First-principles data

Li3CuF6 (R-3) was studied in r²SCAN, where its cell volume per atom equals 10.0 Å^3/atom. Within r2SCAN+rVV10, PdSeS (P2_12_12_1) is found to have an exfoliation energy per unit area of 26.3 meV/Å^2. NiFeSe4 (P2_1/c) was studied in r²SCAN, where its theoretical Eg (direct) equals 0.74 eV. Y4C3 (I-43d) was studied in diffusion Monte Carlo on cohesion (with LDA's fixed nodes, against r2SCAN+rVV10), where its diffusion Monte Carlo correction to the cohesive energy equals -0.09 eV per atom. Within r²SCAN, Ba6NiZnSn (Immm) is found to have a D_calc of 4.71 g cm⁻³, a cohesive energy per atom of 2.62 eV per atom and a density of states at the Fermi energy of 0.66 per eV per atom. Within r2SCAN+rVV10, CuOCN (R3m) is found to have a D_calc of 3.56 g cm⁻³, an energy relative to the most stable decomposition products of 291 meV atom⁻¹ and a cohesive energy per atom of 5.10 eV per atom. Li3AgMn2S4 (I-4) was studied in BEEF-vdW, where its net spin moment equals 0.00 Bohr magnetons per atom. Rb2AgF6 (I4/mmm) was studied in r²SCAN, where its enthalpy of formation equals -2.01 eV per atom. Within r²SCAN, CaAs (P-62m) is found to have a D_calc of 3.62 g cm⁻³, an energy relative to the most stable decomposition products of -43 meV atom⁻¹ and a cohesive energy per atom of 3.76 eV per atom. KScS2 (R-3m) was studied in r2SCAN+rVV10, where its cell volume per atom equals 22.6 Å^3/atom. Experiment gives KScS2 (R-3m) a volume of 22.76 Å³/atom (292 K, diffraction). Li2CoSiO4 (I-4) (double counting: following, kelvin: 600) was studied in PBEsol+DMFT at 600 K, where its share of the density of states projected onto magnetic ions at the poorer gap edge in dynamical mean-field theory (0 if there is no gap or a wide band sets it) equals 75 % and its average long-lived magnetic moment of the Co atoms from DMFT equals 2.9 μ_B. Li2Ni3F12 (Cmm2) was studied in r²SCAN, where its enthalpy of formation equals -2.17 eV per atom.